Q: What does r²SCAN+rVV10 give for monoclinic Ca5Ge2N6 in C2/c, #15?
A: The density is 3.69 g/cm³, the energy above competing phases is 15 meV/atom and the cohesive energy is 4.67 eV/atom.

Task: estimate the r2SCAN result for Ra3Zr2O7 in I4/mmm (remark: no self-trapped carrier was found).
Answer: electron self-trapping energy 0.00 eV

Task: estimate the r2SCAN result for a (001) slab of monoclinic K3As2Te4 in P2_1/c, #14.
Answer: surface energy 0.17 J/m²

Q: What does r²SCAN+D4 give for a (100) slab of monoclinic VTe2I2 in C2/m, #12?
A: The surface energy is 0.15 J/m².

Task: estimate the r2SCAN result for monoclinic TiMo5 in C2/m, #12.
Answer: bulk modulus 244 GPa

Q: What does HSE06 give for trigonal Hf2(CN2)N2 in P-3m1, #164?
A: The calculated least direct gap is 3.87 eV and the calculated band gap with spin-orbit coupling is 3.53 eV.

Task: estimate the HSE06 result for tetragonal Hg2GeSiAs4 in I-4, #82 (remark: without spin-orbit coupling).
Answer: calculated band gap 0.10 eV

Task: estimate the r2SCAN result for rhombohedral ErIn(BO3)2 in R-3, #148.
Answer: depth of the self-trapped electron's level 2.11 eV and electron self-trapping energy 0.49 eV

Task: estimate the r2SCAN result for orthorhombic Ba3Co2O7 in Ccce, #68 (remark: the magnetic order is undecided).
Answer: magnetic moment 0.50 μB per atom

Q: What does r2SCAN give for the (011) surface of CuRhSnS4 in Imma?
A: The work function is 5.23 eV.

Q: What does r²SCAN+rVV10 give for tetragonal AgCuZnGeSe4 in I-4, #82?
A: The bulk modulus is 65 GPa.

Q: What does HSE06+D3 give for tetragonal AgCuHgSnTe4 in I-4, #82?
A: The volume is 30.4 Å³ per atom.

Task: estimate the RPBE result for a (104) slab of tetragonal Co3Pd5 in P4/mmm, #123.
Answer: surface energy 1.26 J/m²

Q: What does r2SCAN give for orthorhombic CeRu2B in Pnma, #62?
A: The shear modulus is 58 GPa and the Young's modulus is 153 GPa.

Task: estimate the r2SCAN result for orthorhombic Mn2Ni5Si in Pbam, #55.
Answer: largest atomic moment 3.60 μB, magnetisation 1.30 T, size of the spin polarisation at Fermi level 16 % and lead of parallel spins over the best other order 39 meV per magnetic atom

Task: estimate the r²SCAN+rVV10 result for a neutral tellurium monovacancy (V_Te) in orthorhombic SrGa2Te4 in Cccm, #66 (tellurium-rich environment).
Answer: formation energy 2.29 eV

Q: What does the study of a defect (r²SCAN+rVV10, against HSE06's band edges) give for an interstitial copper atom (Cu_i) in 2H-indium(II) selenide in P6_3/mmc, #194?
A: The defect's formation energy in mid-gap, under the growth that favours it is 1.14 eV and the interstitial's formation energy in mid-gap, from its element is 1.14 eV.

Task: estimate the HSE06 result for BaW2O6 in Cmcm.
Answer: magnetic moment 0.11 μB per atom

Task: estimate the r2SCAN result for the (10-15) surface of ZnMoN2 in P63mc.
Answer: surface energy 2.19 J/m²

Q: What does HSE06 give for rhombohedral Cs4PbCl6 in R-3c, #167?
A: The calculated band gap is 5.18 eV.
As measured, Cs4PbCl6 (R-3c) has an optical gap of 4.32 eV (polycrystal, optical absorption).

Task: estimate the r2SCAN result for a (100) slab of orthorhombic magnesium tetraboride (MgB4) in Pnma, #62.
Answer: surface energy 1.90 J/m²

Q: What does r2SCAN give for orthorhombic Ni2Pt3 in Cmmm, #65?
A: The magnetic moment is 0.57 μB per atom.

Task: estimate the the study of a defect in HSE06 (with r²SCAN+rVV10's lattice and size correction) result for an interstitial arsenic atom (As_i) in monoclinic PdSiSe3 in C2/m, #12.
Answer: defect's donor level by HSE06, below the conduction-band bottom 0.92 eV, defect's acceptor level by HSE06, above the valence-band top 1.48 eV and defect's deepest level by HSE06, from the nearer band edge 0.92 eV

Q: What does r²SCAN+rVV10 give for orthorhombic RuGa2 in Fddd, #70?
A: The magnetic moment is 0.00 μB per atom.